Calculated properties

Ba3Al2Si2 [#71], ε_biax = +3% in the (010) plane by PBE+D3 => V/N 32.2 A^3/atom; vs experiment: unstrained Ba3Al2Si2 (Immm): volume 29.86 Å³/atom (diffraction)
In2BN3 [#156] by PET-OMat-S (machine-learned potential) => V/N 12.7 A^3/atom
Pb8S3Se5 [#47] by PBEsol => V/N 27.4 A^3/atom
TiCoNiSi6 [#156], at 7.5 GPa by PBE => V/N 13.6 A^3/atom
Mn2Fe3Ni5 [#10], ε_biax = +1.5% in the (001) plane by PBE => V/N 11.9 A^3/atom
Sc2InGaO6 [#146], ε_biax = +1.5% in the (0001) plane by PW91 => V/N 12.0 A^3/atom
K2NiF4-type Sr2RuO4, ε_biax = -2.25% in the (001) plane by PBEsol => V/N 12.9 A^3/atom; vs experiment: unstrained Sr2RuO4 (I4/mmm): volume 13.55 Å³/atom (100 K, diffraction)
IrAl5 [#167], ε_biax = +0.8% in the (0001) plane by RPBE => V/N 15.4 A^3/atom